Computed values

LiSr2CuAs2 (P-6m2, #187) was studied in GGA-PBEsol, where its formation energy per atom equals -0.91 eV per atom.
NbPdGe (I4/mmm) was studied in MACE-MPA-0 (machine-learned potential) (remark: without LO-TO splitting), where its top zone-centre optical mode equals 235 cm-1.
ScMnNi4 (F-43m, #216) was studied in MACE-MPA-0 (machine-learned potential), where its formation energy per atom equals -0.33 eV per atom.
Within vdW-DF-cx, Li2CrOF5 (Cm, #8) is found to have a magnetic moment of 0.11 Bohr magnetons per atom.
Within HSE, Zn2Hg2SeTe3 (P3m1, #156) (biaxially strained by -1.6% in the (10-10) plane) is found to have a calculated band gap of 0.37 eV.
Within r²SCAN, Cu2Al2SeTe3 (C2, #5) is found to have a directional harmonic mean hole mass ⟨1/m_h*⟩⁻¹ of 0.326 m0.
In the lab, ZnAl2Se4 (I-4) shows a band gap of 3.52 eV (13 K, optical energy gap). ZnAl2Se4 (P-42m, #111) was studied in DD-r2SCANH, where its calculated E_g (direct) equals 3.548 eV.
Within GGA-PBEsol, AgCuHgPbTe4 (I-4, #82) (fixed AgCuHgGeTe4 cell) (remark: without LO-TO splitting) is found to have a top zone-centre optical mode of 211 cm-1.